According to r²SCAN, tetragonal NbNi₅Cu₂Te₂ in #139 has a volume of 14.4 Å³ per atom. At the HSE06+D3 level, trigonal PbCd₇Cl₁₂F₆ in #149 shows a volume of 21.3 Å³ per atom. According to r2SCAN+D4, trigonal AlTiTeSe₂Cl in #164 has a volume of 26.0 Å³ per atom. At the r2SCAN+rVV10 level, Hg9Te in R3m shows a volume of 28.3 Å³ per atom. According to r²SCAN, rhombohedral Sc₉Hf₄Al₇C₁₆ in #160 has a volume of 12.3 Å³ per atom. At the r²SCAN level, triclinic K₁₂BaY₁₃BiS₂₅ in #1 shows a volume of 26.3 Å³ per atom. At the GGA-PBEsol level, tetragonal ScTe in #129 shows a volume of 24.2 Å³ per atom. When ScTe (P63/mmc) is measured, the volume is 24.71 Å³/atom (293 K, diffraction). At the r2SCAN+rVV10 level, Be4PoSe3 in Pmm2 shows a volume of 18.9 Å³ per atom. At the r²SCAN level, trigonal Hf₄Ta₃Sn₂C₆ in #164 shows a volume of 13.9 Å³ per atom. At the r2SCAN+U level, triclinic W₂Sb₄O₁₃ in #1 shows a volume of 13.4 Å³ per atom. At the r²SCAN level, trigonal Be₁₉SiS₁₉ in #143 shows a volume of 14.7 Å³ per atom. According to r²SCAN, tetragonal Y₄Te₅ in #87 has a volume of 32.0 Å³ per atom. According to r²SCAN, tetragonal Ti₄Mn₄Si₇ in #139 has a volume of 13.3 Å³ per atom. At the r²SCAN level, Ni2Cu3Bi in P4/nmm shows a volume of 14.8 Å³ per atom. According to r²SCAN, triclinic Pd₃₀Rh₆Te₂₃ in #1 has a volume of 21.4 Å³ per atom. At the HSE level, monoclinic TiSnO₃ in #14 shows a volume of 14.1 Å³ per atom. According to r2SCAN+rVV10, orthorhombic CuMg₃AlTe₅ in #21 has a volume of 30.7 Å³ per atom. According to r²SCAN, hexagonal Co₃ZnSn₂ in #187 has a volume of 16.3 Å³ per atom. According to r2SCAN+rVV10, MgNiIn4Al4F30 in P-1 has a volume of 11.7 Å³ per atom. At the r2SCAN+U level, orthorhombic Li₂FeCrO₄ in #74 shows a volume of 8.9 Å³ per atom. According to r²SCAN, monoclinic Zr₅Ge₃Te in #14 has a volume of 20.3 Å³ per atom. At the r2SCAN+rVV10 level, Li3Sr2AgTe4 in P-3m1 shows a volume of 28.5 Å³ per atom. According to r2SCAN+U, NaLiCa2Mn2V4(PO4)6 in C2/m has a volume of 11.8 Å³ per atom. According to r2SCAN+rVV10, tetragonal CaAu₂O₂ in #141 has a volume of 16.0 Å³ per atom. At the HSE level, trigonal In₁₂Ga₁₁Si₂P₂₃ in #156 shows a volume of 23.0 Å³ per atom. According to r²SCAN, tetragonal ordered ScHf₀.₅Ti₀.₅Ir₂ in #123 has a volume of 16.4 Å³ per atom. At the r²SCAN level, Nb4WSb4O19 in Cc shows a volume of 13.5 Å³ per atom. According to r2SCANh, trigonal CsAgIn₂O₄ in #164 has a volume of 15.8 Å³ per atom. At the r²SCAN level, orthorhombic Y₅Ni₁₀Cu₂ in #44 shows a volume of 15.6 Å³ per atom. According to r²SCAN, monoclinic ordered Cs₂Li₂CuGaSe₂.₅S₁.₅ in #5 has a volume of 25.1 Å³ per atom. At the r²SCAN level, Mg5Tl3 in P63/mcm shows a volume of 23.9 Å³ per atom. At the HSE level, Mg4CdO5 in R-3m shows a volume of 10.0 Å³ per atom.